Computed values

Within r2SCAN+rVV10, FeNb₂O₉Pb₃ (P-3m1, trigonal) is found to have a net spin moment of 0.27 Bohr magnetons per atom.
Within MACE-MPA-0 (machine-learned potential), ordered Zr₀.₅Ti₂.₅O₄ (Cmmm, orthorhombic) is found to have a volume of 10.7 Å³ per atom.
Within HSE06, AcBa₂Br₂LaO₄ (Amm2, orthorhombic) is found to have a volume of 25.1 Å³ per atom.
Within PET-OMat-S (machine-learned potential), AgAl₆Cu₃ (P3m1, trigonal) (remark: without LO-TO splitting) is found to have an ω_max(Γ) of 334 cm-1.
Al₃NiPtRh (P4mm, tetragonal) (-1.2% uniaxial strain along [110]) was studied in r2SCAN+rVV10, where its near-Fermi-level density of states (DOS, window half-width ≈ 0.2 eV) equals 0.314 states/eV per atom, its E_strain equals 0.927 meV per atom and its stress along the uniaxial loading direction (positive for tension) equals -1.951 GPa.
Sn4GeSi3 (Cm) was studied in LAK, where its calculated VBM–CBM gap equals 0.00 eV.
Within PET-OMat-S+D3(BJ) (machine-learned potential), TaMnCoAl (F-43m) (+1.6% biaxial strain in the (110) plane) is found to have an E_strain of 8.707 meV per atom and a direction-averaged in-plane stress σip (positive for tension) of 6.605 GPa.
Within MS1, Al₂Ca₂F₂GeO₈Si (C2, monoclinic) is found to have a volume of 11.3 Å³ per atom.
Within SevenNet-0 (machine-learned potential), LaAg3O4 (Pm-3n) is found to have a longitudinal wave velocity of the polycrystalline aggregate of 4.542 km/s, a polycrystalline transverse sound velocity of 1.972 km/s and a Debye temperature derived from elastic moduli of 271.5 K.
Within PBEsol, FeSn (C2/m, monoclinic) (spins alternating (010) planes) is found to have a ρ of 8.613 g cm⁻³ and an avg. NN distance rNN of 2.564 Å.
Within SevenNet-0 (machine-learned potential), Cd₂S₂SeSn (I4mm, tetragonal) (+1.5% biaxial strain in the (110) plane) (remark: doubtful: it relaxed to a cell whose proportions differ from the given one's by over 8%) is found to have an E_strain of 2.247 meV per atom and a direction-averaged in-plane stress σip (positive for tension) of 0.975 GPa.
Within optPBE-vdW, TiW2CrN4 (P3m1) (-2.4% biaxial strain in the (0001) plane) is found to have a near-Fermi-level density of states (DOS, window half-width ≈ 0.4 eV) of 0.507 states/eV per atom.
Bi₂S₄Sr (Cmcm, orthorhombic) was studied in MACE-MPA-0+D3(BJ) (machine-learned potential), where its volume equals 25.7 Å³ per atom.
O₈SrTiV₂ (P-3m1, trigonal) (started as P-3) was studied in PET-MAD-S 1.6+D3(BJ) (machine-learned potential), where its volume equals 14.4 Å³ per atom.
NbSe₆TaV₂ (R3, rhombohedral) was studied in r²SCAN (remark: doubtful: it includes the strain energy of another functional's geometry), where its heat of formation equals -0.86 eV per atom.
BaHfO₈Sb₂ (C2/m, monoclinic) (on the lattice of BaHfAs2O8) was studied in HSE06, where its conduction-band effective mass equals 0.49 m_e.
ZnZr (Pm-3m, cubic) was studied in PBEsol, where its volume equals 17.9 Å³ per atom. In experiments on it, the volume is 18.56 Å³/atom (diffraction).
Within WC, CoMg₃O₄ (Cmmm, orthorhombic) (remark: doubtful: it includes the strain energy of another functional's geometry) is found to have a heat of formation of -2.39 eV per atom.
HfRuGe (Pnma) (+1% biaxial strain in the (100) plane, other dimensions held) was studied in r²SCAN, where its calculated VBM–CBM gap equals 0.00 eV.
AgCu₄Ir (P3m1, trigonal) was studied in MACE-MPA-0 (machine-learned potential), where its Voigt–Reuss–Hill shear modulus equals 49.30 GPa, its polycrystalline Young's modulus (Hill) equals 132.7 GPa, its elastic modulus C11 equals 241.2 GPa, its elastic modulus C12 equals 140.7 GPa, its elastic modulus C13 equals 81.24 GPa and its elastic modulus C33 equals 216.5 GPa.
Within HSE06+D3, Au₂CaGeS₂Se₂ (C2, monoclinic) (+2.4% biaxial strain in the (100) plane) is found to have a lattice parameter a of 10.61 Å, a unit-cell parameter b of 7.254 Å, a length of lattice vector c of 6.598 Å, a ρ of 5.936 g cm⁻³, an avg. NN distance rNN of 2.383 Å and a minimum distance from Au to its nearest neighbors of 2.325 Å.
Within WC, K₂N₂Ti (P-3m1, trigonal) (remark: doubtful: it includes the strain energy of another functional's geometry) is found to have a heat of formation of -0.50 eV per atom.
Within r²SCAN, ordered In₀.₅Ga₀.₅Bi (C2/m, monoclinic) is found to have a calculated VBM–CBM gap of 0.00 eV.
Within r²SCAN, CaO₈S₂Sr (R-3, rhombohedral) is found to have a calculated VBM–CBM gap of 6.97 eV.